DFT results

According to PBEsol, Li5AgTe3 (P-62m) has a volume of 24.8 Å³ per atom.
At the PBEsol level, BaAlGeH (P3m1) shows a volume of 20.6 Å³ per atom. When it is measured, the volume is 21.32 Å³/atom (300 K, diffraction).
At the PBE+U level, Ti2N2O (Cmc21) shows a volume of 16.9 Å³ per atom.
At the LDA level, wurtzite ZnSe shows a volume of 22.3 Å³ per atom. When it is measured, the volume is 22.39 Å³/atom (diffraction).
According to PBE, ordered Cd0.5Zn0.5SnO3 (R3) (ε_biax = -1% in the (0001) plane) has a volume of 12.6 Å³ per atom.
At the PBE level, NbCr2RuCN (Pm) (-1% biaxial strain in the (001) plane) shows a volume of 11.0 Å³ per atom.
At the PBEsol level, NaNbO3 (Amm2) shows a volume of 12.4 Å³ per atom. In experiments on NaNbO3 (Pbcm), the volume is 11.88 Å³/atom (diffraction).
According to MACE-MPA-0 (machine-learned potential), Ge6SSe3Te2 (Cm) has a volume of 24.8 Å³ per atom.
At the PBE+D3(BJ) level, AlB6N7 (Fmm2) (at 4 GPa) shows a volume of 8.7 Å³ per atom.
According to SevenNet-l3i5+D3(BJ) (machine-learned potential), K2MnF4 (I4/mmm) (-0.75% uniaxial strain along [110]) has a volume of 16.8 Å³ per atom.
According to GFN1-xTB (tight binding), beta-Si3N4 (ε_biax = +1% in the (0001) plane) has a volume of 11.5 Å³ per atom. As measured, unstrained Si3N4 (P63/m) has a volume of 10.39 Å³/atom (200 K, diffraction).
According to PBEsol, mercury sulfide (HgS) (P63mc) has a volume of 25.5 Å³ per atom. In experiments on HgS (F-43m), the volume is 25.05 Å³/atom (diffraction).
At the PBEsol level, V4CP2 (P-62m) shows a volume of 11.5 Å³ per atom.
According to PBE, Y4MnFe2B6 (R-3m) has a volume of 14.1 Å³ per atom.
At the GFN1-xTB (tight binding) level, ordered Ga1.5Al0.5O3 (Cm) (P = 8 GPa) shows a volume of 10.5 Å³ per atom.
At the PET-OMat-S (machine-learned potential) level, strontium tantalum telluride (SrTaTe3) (P63/mmc) shows a volume of 32.0 Å³ per atom.